DFT (r2SCAN) run on ZrSSe [P63mc], on the lattice of MoSSe finished: density of states within about 0.2 eV of the Fermi level = 0.550 states/eV per atom
DFT-PBE run on Ta₂VN₃ [P6̄], cell parameters taken from Ta₂NbN₃ finished: mean distance to the nearest neighbour = 2.093 Å, mean distance from the V site to its 6 nearest neighbours = 2.166 Å
PET-OMat-S (machine-learned potential) run on Ni3Ag3Sn2 [Pm], +1% biaxial strain in the (001) plane finished: energy relative to the unstrained cell = 1.503 meV/atom, mean in-plane stress, positive in tension = 1.425 GPa
DFT (LDA) run on Si finished: theoretical band gap = 0.48 eV; vs experiment: band gap = 1.1 eV (bulk)
hybrid DFT (HSE06) run on NiPS₃ [C2/m] finished: magnetic moment = 0.00 μB per atom
DFT (r2SCAN) run on ordered Na₂MgSe₀.₅S₁.₅ [Fmm2] finished: volume = 25.3 Å³ per atom
DFT-PBE run on CoNiSi₂ [Pmm2], under +3% shear between [001] and [010] finished: density of states within about 0.2 eV of the Fermi level = 0.373 states/eV per atom, mean Fermi velocity = 3.907 10⁵ m/s, spin polarisation near the Fermi level = -30.31 %, largest spin moment on one atom = 0.350 μB, energy relative to the unstrained cell = 4.378 meV/atom, shear stress = 4.046 GPa
GW (G0W0@PBE) run on ferroelectric NaNO₂ finished: theoretical band gap = 6.55 eV; vs experiment: optical gap = 3.22 eV (77 K, optical absorption onset)
DFT-PBE run on NaLaHf₂O₆ [I4̄2m] (remark: doubtful) finished: electron effective mass = 1.44 electron masses
DFT (r2SCAN) run on InP [Pa3̄], cell parameters taken from InAs finished: lowest optical phonon at the zone centre (negative if imaginary) = 59.41 cm⁻¹
DFT-PBEsol run on WGeO4 [Cmmm] finished: lowest optical phonon at the zone centre (negative if imaginary) = 107.4 cm⁻¹
DFT (r2SCAN) run on RbF [Pm3̄m] finished: shear modulus (Hill average) = 18.00 GPa, Young's modulus (Hill average) = 46.57 GPa, energy relative to the rocksalt structure = 51.99 meV/atom, Poisson's ratio (Hill average) = 0.293; vs experiment: RbF (Fm-3m): shear modulus = 12.7 GPa; RbF (NaCl structure, Fm-3m): Young's modulus = 33.35 GPa (polycrystal, 298 K, Voigt-Reuss-Hill average of single-crystal constants, from single-crystal elastic constants); RbF (rock salt, Fm-3m): Poisson's ratio = 0.303 (single crystal, 300 K, Hill average from single-crystal constants, ultrasonic pulse)
DFT (r2SCAN) run on Hf₆CN₅ [P3̄m1], ε_[11̄00] = +1%, uniaxial finished: volume = 11.7 Å³ per atom
r2SCAN+rVV10 run on IrOTe [P3m1] finished: density = 11.00 g/cm³, mean distance to the nearest neighbour = 2.353 Å, lattice constant a = 3.538 Å, mean distance from the Ir site to its 6 nearest neighbours = 2.402 Å
DFT-PBEsol run on BaY₂MnO₅ [Immm], ε_[100] = +1.6%, uniaxial finished: longest distance from Y to its first shell of neighbours = 2.436 Å
DFT-PBE run on ordered InGa₀.₅Al₀.₅O₃ [R3] finished: hole mass (harmonic mean over directions) = 1.820 m_e